First-principles data

According to a Pourbaix diagram (r²SCAN, with tabulated energies of ions and oxides), hexagonal AlRe6Zr6Si5 (space group P-62m, hexagonal) (pH: 5) has a ΔG_pbx (pH 5, −0.46 V) of 1.43 eV atom⁻¹, a dissolved plus gaseous atom fraction on an O- and H-free basis (pH = 5, E = −0.46 V) of 0.00 % and a V(O-containing solid products)/V(parent) at pH 5, E = −0.46 V of 1.4.